DFT results

- cubic Au$_{2}$HfSc [No. 225]: HSE06 calculated bandgap 0.00 eV
- orthorhombic As$_{2}$In$_{3}$P [No. 25]: r2SCAN calculated bandgap 0.35 eV; vs experimental value: As2In3P (alloy, F-43m): band gap 0.7 eV (0 K, transmission edge and photoluminescence)